Computed values

1. Y2LaSi6 (space group P6/mmm): PET-OMat-S (machine-learned potential) atomic volume 20.0 Å^3/atom
2. LaGaSi<sub>2</sub> (space group No. 164): DFT-HSE06 atomic volume 21.6 Å^3/atom
3. gamma-CuTi-type TiAg: optB88-vdW atomic volume 17.3 Å^3/atom; vs measured: TiAg (P4/mmm): volume 17.17 Å³/atom (diffraction)
4. FeB-type ZrSi: DFT-PBEsol atomic volume 17.3 Å^3/atom; vs measured: volume 17.41 Å³/atom (diffraction)
5. Be4Mg3Se2Te5 (space group R3m): DFT-PBEsol atomic volume 24.7 Å^3/atom
6. PtPbO4 (space group No. 109): DFT (LDA) atomic volume 11.9 Å^3/atom
7. TaMoW<sub>8</sub> (space group No. 2): rev-vdW-DF2 atomic volume 16.0 Å^3/atom
8. Hf2TaMo3 (space group Cmm2): PET-OMAD-S (machine-learned potential) atomic volume 17.3 Å^3/atom
9. AgInSn (space group No. 107): r²SCAN+SOC atomic volume 22.9 Å^3/atom
10. zinc-blende ZnSe (space group F-43m), -1.5% uniaxial strain along [001]: Stillinger-Weber (force field) atomic volume 22.7 Å^3/atom; vs measured: unstrained ZnSe (F-43m): volume 22.55 Å³/atom (diffraction)
11. SrIn<sub>2</sub>I<sub>4</sub> (space group No. 12), at 2 GPa: DFT-PBEsol atomic volume 36.2 Å^3/atom
12. MnAl<sub>2</sub> (space group No. 191): rSCAN (remark: not the ground state) atomic volume 15.1 Å^3/atom
13. Sr<sub>3</sub>Ca<sub>3</sub>Pt<sub>3</sub>Ag<sub>2</sub>Au (space group No. 5), +2.4% biaxial strain in the (100) plane: N12 atomic volume 26.8 Å^3/atom
14. LaAuGa<sub>6</sub> (space group No. 123), at 20 GPa: TM (remark: doubtful: the cell isn't fully relaxed) atomic volume 16.5 Å^3/atom
15. ZnScSe<sub>2</sub> (space group No. 123): DFT (LDA) atomic volume 19.1 Å^3/atom
16. CsCaP (space group No. 129), at 8 GPa: r²SCAN+D3(BJ)-ATM+SOC atomic volume 27.9 Å^3/atom
17. ZrWO<sub>4</sub> (space group No. 7): DFT-HSE06 atomic volume 11.0 Å^3/atom
18. rocksalt InAs (space group No. 225), -4.5% uniaxial strain along [110]: OFR2 atomic volume 22.2 Å^3/atom; vs measured: unstrained InAs (F-43m): volume 27.79 Å³/atom (diffraction)
19. Sr<sub>4</sub>SeTe<sub>2</sub>S (space group No. 65): DFT-r2SCAN atomic volume 33.7 Å^3/atom
20. ScTaP<sub>2</sub> (space group No. 166): optB88-vdW atomic volume 17.2 Å^3/atom
21. CaZrN<sub>2</sub> (space group No. 129): DFT-PBEsol atomic volume 15.8 Å^3/atom
22. Pb4Te2BrCl3 (space group Cm): r²SCAN+rVV10 atomic volume 32.7 Å^3/atom
23. TlBiS<sub>2</sub> (space group No. 166): AM05 atomic volume 26.8 Å^3/atom; vs measured: volume 26.59 Å³/atom (295 K, diffraction)
24. NbP2 (space group C2/m): DFT-PBEsol atomic volume 15.6 Å^3/atom
25. V2GeSi3 (space group Amm2): PET-MAD-S 1.6 (machine-learned potential) atomic volume 12.8 Å^3/atom
26. CaCo<sub>2</sub>Si<sub>2</sub> (space group No. 139), +1.2% biaxial strain in the (001) plane: DFT-HSE06 atomic volume 14.9 Å^3/atom
27. Zr<sub>3</sub>Pd (space group No. 223): rSCAN atomic volume 20.4 Å^3/atom
28. CsNaSe (space group No. 187): PET-OMAD-S (machine-learned potential) atomic volume 34.8 Å^3/atom; vs measured: CsNaSe (P4/nmm): volume 33.56 Å³/atom (diffraction)
29. ordered PbS<sub>0.25</sub>Se<sub>0.75</sub> (space group No. 160): DFT-r2SCAN atomic volume 37.1 Å^3/atom
30. Mn5Os (space group Cmmm): DFT-PBEsol (remark: doubtful) atomic volume 11.3 Å^3/atom
31. LaYAl2 (space group P4/mmm): HISS atomic volume 25.3 Å^3/atom
32. Sc3As2S (space group P-3m1): DFT-HSE06 atomic volume 19.5 Å^3/atom